DFT results

- Ca₅ZnO₆ (Amm2): MACE-MPA-0 (machine-learned potential) volume 15.9 Å³ per atom
- GaSc4N5 (I4/m): PET-MAD-S 1.6 (machine-learned potential) volume 11.0 Å³ per atom
- rutile HfO₂, at p = 6 GPa: CHGNet 0.3.0 (machine-learned potential) volume 12.4 Å³ per atom [experimental value: HfO2 (P21/c) at ambient pressure: volume = 11.53 Å³/atom (diffraction)]
- Na₂Li₂OS (R3̄m): PBE volume 16.8 Å³ per atom
- NbWS₄ (Cm), -2.4% equibiaxial strain in (100): GFN1-xTB (tight binding) volume 15.6 Å³ per atom
- Ge2Si (Fm-3m): RPBE volume 21.0 Å³ per atom
- TiSnS₄ (Pc), +1.2% equibiaxial strain in (001): PET-OMat-S (machine-learned potential) (remark: doubtful: it relaxed to a cell whose proportions differ from the given one's by over 8%) volume 21.7 Å³ per atom
- Pb₂ZrTiO₆ (I4mm), +2% equibiaxial strain in (100): PET-OMAD-S (machine-learned potential) volume 13.7 Å³ per atom
- Mg₂ZnO₃ (P3̄m1), +1.2% equibiaxial strain in (0001): MACE-MPA-0 (machine-learned potential) volume 10.0 Å³ per atom
- SrHfRu4Si4 (C2/m): PET-MAD-S 1.6 (machine-learned potential) volume 16.3 Å³ per atom
- C (Fd-3m), -2% uniaxial strain along [001]: LDA volume 5.4 Å³ per atom [experimental value: unstrained C (Fd-3m): volume = 5.67 Å³/atom (diffraction)]
- In₂PAs (Cm), uniaxial [100] strain of -2%: PBE volume 27.8 Å³ per atom
- MgCuPBr (P4/mmm): PET-OMat-S (machine-learned potential) volume 18.7 Å³ per atom
- GaBNAs (P3m1), at p = 0.5 GPa: rev-vdW-DF2 volume 14.0 Å³ per atom
- ScGaAl₂N₄ (Cm), +1.6% equibiaxial strain in (010): MACE-MPA-0 (machine-learned potential) volume 12.1 Å³ per atom
- K₂PdC₂ (P3̄m1), uniaxial [0001] strain of -1.2%: PBE volume 24.3 Å³ per atom